{"compound": "monoclinic BaSbCl", "space_group": "Cc, no. 9", "method": "PBE", "average volume per atom [Å³/atom]": 38.2}
{"compound": "tetragonal CaNiGeH", "space_group": "P4/nmm, no. 129", "system": "substitutional Ga on the Ge site (Ga(Ge)), 12.5% Ga-doped", "method": "vdW-DF-C09", "DOS near E_F (about ±0.4 eV) [states/eV per atom]": 0.389}
{"compound": "K8SeS3", "space_group": "Pm-3m", "method": "PBE", "average volume per atom [Å³/atom]": 35.7}
{"compound": "monoclinic CoCl2 (cobaltous chloride)", "space_group": "C2/m, no. 12", "method": "PBE", "calculated largest energy gap near the Fermi level [eV]": 0.474, "calculated energy gap between occupied and unoccupied states [eV]": 0.474, "expt.": "CoCl2 (R-3m): optical gap = 3.35 eV (single crystal, charge-transfer absorption edge)"}
{"compound": "monoclinic HfZrS3Se", "space_group": "Cm, no. 8", "system": "2D sheet, 2-layer slab", "method": "LDA", "remark": "doubtful", "IP [eV]": 6.00}
{"compound": "tetragonal SnSi2", "space_group": "I4/mmm, no. 139", "system": "(100) slab, 5.0 Å thick film", "method": "PBEsol", "WF [eV]": 4.39}
{"compound": "tetragonal ZrTiO4 (zirconium titanate)", "space_group": "I-4m2, no. 119", "method": "PBE", "calculated largest energy gap near the Fermi level [eV]": 2.238, "calculated energy gap between occupied and unoccupied states [eV]": 2.238, "expt.": "ZrTiO4 (alloy, Pbcn): band gap = 3.65 eV (diffuse reflectance at room temperature)"}
{"compound": "NaAg2Br2I", "space_group": "P3m1", "system": "neutral I vacancy, 24-atom cell, from the pure elements", "method": "PBE+D3(BJ)", "remark": "doubtful: it includes the strain energy of another functional's geometry", "defect formation enthalpy ΔH_f [eV]": 2.67}
{"compound": "trigonal SbBN2", "space_group": "P-3m1, no. 164", "system": "neutral B vacancy (V(B)), 32-atom simulation cell, with respect to the elemental phases", "method": "MACE-MPA-0 (machine-learned potential)", "remark": "doubtful: it includes the strain energy of another functional's geometry", "defect formation enthalpy ΔH_f [eV]": 4.79}
{"compound": "trigonal HfTaAlC", "space_group": "P-3m1, no. 164", "system": "substitutional In on the Al site (In(Al)), 1-in-8 replacement", "method": "SevenNet-l3i5 (machine-learned potential)", "substitution energy E_sub [eV]": 0.24}
{"compound": "hexagonal VGe2 (vanadium digermanide)", "space_group": "P6222, no. 180", "system": "(0001) slab, 8.8 Å thick film", "method": "PBEsol", "average nearest-neighbor distance [Å]": 2.526, "film thickness measured between the outermost atomic centers [Å]": 6.806, "minimum nearest-neighbour distance [Å]": 2.475}
{"compound": "cubic Hg3PbS4", "space_group": "Pm-3m, no. 221", "method": "PBE", "calculated band-gap energy [eV]": 0.00}